AgCuTi (P3m1) was studied in optB88-vdW, where its formation energy per atom equals 0.09 eV per atom.
Al1 Ru1 (P6̄m2) was studied in r²SCAN, where its formation energy per atom equals -0.51 eV per atom. When Al1 Ru1 (Pm-3m) is measured, the formation enthalpy is -109 kJ/mol (calorimetry).